Simulation summary

With HSE12s, we obtain for FeNiAl2 [P4/mmm, #123] a volume of 11.4 Å³/atom.
With EAM (force field), we obtain for Ti2CuAl [Pmmm] (+1.5% biaxial strain in the (001) plane) (remark: doubtful: it relaxed to a cell whose proportions differ from the given one's by over 8%) a volume of 16.3 Å³/atom.
Calculations on Zr5Zn2Al [I4/mmm, #139] with GGA-PBEsol yield a volume of 19.1 Å³/atom.
With rev-vdW-DF2, we obtain for TaMo2S3Se3 [Cm] (+0.5% biaxial strain in the (001) plane) a volume of 19.7 Å³/atom.
With r²SCAN, we obtain for La2Cu2O5 [Pbam, #55] (+2.4% biaxial strain in the (001) plane) a volume of 12.8 Å³/atom. As measured, unstrained La2Cu2O5 (Pbam) has a volume of 12.53 Å³/atom (diffraction).
Calculations on Y3CoZn2 [P4/mmm, #123] (at 3 GPa) with SevenNet-0 (machine-learned potential) yield a volume of 20.6 Å³/atom.
Calculations on NiMo2Si2 [C2/m, #12] (+2% uniaxial strain along [001]) with r²SCAN yield a volume of 13.3 Å³/atom.
With MACE-MPA-0 (machine-learned potential), we obtain for HfCo4Ge6 [I-42m, #121] (+1% uniaxial strain along [110]) a volume of 14.8 Å³/atom.